Calculated properties

| formula | symmetry | system | theory | remark | result | experiment |
|---|---|---|---|---|---|---|
| K2SeO3 | P-3m1 | - | HSE | - | calculated least direct gap 5.95 eV | - |
| CuMnVO4 | No. 63 | - | r2SCAN+U | - | largest atomic moment 4.22 μB; magnetisation 0.00 T; lead of parallel spins over the best other order -7 meV per magnetic atom | - |
| W6OBr3Cl7 | No. 155 | - | r2SCAN+rVV10 | - | bulk modulus 15 GPa | - |
| Hg3ZnTeS3 | No. 160 | - | r²SCAN | - | density 7.00 g/cm³; energy above competing phases 78 meV/atom; cohesive energy 2.09 eV/atom | - |
| Na7Mg8CdOF23 | Pm | - | HSE | - | calculated band gap with spin-orbit coupling 5.30 eV | - |
| Sc3Hf4N8 | No. 166 | - | r²SCAN | - | net magnetic moment 0.00 μB per atom | - |
| RbBa4Nb11O22 | No. 123 | - | r²SCAN | - | volume 14.2 Å³ per atom | - |
| CsAgThTe3 | No. 63 | - | r²SCAN | - | formation energy -1.24 eV per atom | - |
| Lu14AgBi16InO48 | No. 1 | - | r2SCANh | - | formation energy -2.33 eV per atom | - |
| ordered Ge0.125Si0.875 | No. 166 | (10-17) surface | r²SCAN | - | surface energy 1.44 J/m² | - |
| CuAl21S32 | No. 115 | - | r2SCAN+rVV10 | - | formation energy -1.24 eV per atom | - |
| Y3InO6 | R-3 | (21-34) surface | r²SCAN | - | surface energy 1.33 J/m² | - |
| ZnBeSe2 | Pmn21 | - | r²SCAN | - | formation energy -0.86 eV per atom | - |
| RbTlPdI4 | No. 47 | - | vdW-DF-cx | - | formation energy -0.66 eV per atom | - |
| alpha-Sr3(PO4)2 | - | - | r²SCAN | - | bulk modulus 96 GPa | bulk modulus = 89.5 GPa (powder, room-temperature synchrotron XRD in multianvil press to 20 GPa) |
| Ti4Ta3Hg2B12 | P-3m1 | - | LDA | - | formation energy -0.86 eV per atom | - |
| SrLa3Hf2Ru2O12 | No. 1 | - | r²SCAN | the magnetic order is undecided | net magnetic moment 0.05 μB per atom | - |
| ZrNb5C6 | No. 12 | - | r²SCAN | - | volume 11.5 Å³ per atom | - |
| GaAsO3 | No. 182 | - | r2SCAN+rVV10 | - | density 4.90 g/cm³; energy above competing phases 28 meV/atom; cohesive energy 4.62 eV/atom | - |
| Ca3MgTi2O8 | No. 14 | - | r²SCAN | - | density 3.14 g/cm³; energy above competing phases 37 meV/atom; cohesive energy 6.17 eV/atom | - |
| Sr2ZrSnSi2O10 | No. 2 | (110) surface, against: GaN | HSE06, as a correction to r2SCAN | - | ionisation energy by HSE06 7.59 eV; electron affinity by HSE06 1.80 eV | - |
| BiAsO3 | No. 2 | - | r²SCAN | - | bulk modulus 34 GPa | - |
| RbKTa2Te2O12 | No. 20 | - | HSE | - | calculated least direct gap 3.95 eV; density 5.73 g/cm³; energy above competing phases -1 meV/atom | - |
| CaZr2O5 | No. 63 | - | HSE | - | static dielectric constant 12.3 | - |
| ScInO3 | No. 161 | - | r²SCAN | - | density 5.64 g/cm³; energy above competing phases 48 meV/atom; cohesive energy 5.80 eV/atom | - |
| Ni6RuZn | No. 225 | double counting: fixed, kelvin: 600 | r2SCAN+DMFT at 600 K with a fixed double counting, paramagnetic | - | paramagnet's gap by DMFT 0.0 eV | - |
| Y4RhSn4 | C2/m | - | r²SCAN | - | net magnetic moment 0.00 μB per atom | - |
| BeB12H12 | No. 15 | - | r²SCAN | - | bulk modulus 11 GPa | - |
| Y2WIr3 | No. 166 | - | r²SCAN | - | calculated band gap 0.00 eV | - |
| B2TeO6 | No. 14 | - | r2SCAN+D4 | - | density 4.25 g/cm³; energy above competing phases 22 meV/atom | - |
| Th2Mg2C3 | No. 199 | - | HSE | - | calculated band gap 0.57 eV | - |
| ZrGeSi | No. 63 | (130) surface | GGA-PBEsol | - | work function 4.18 eV | - |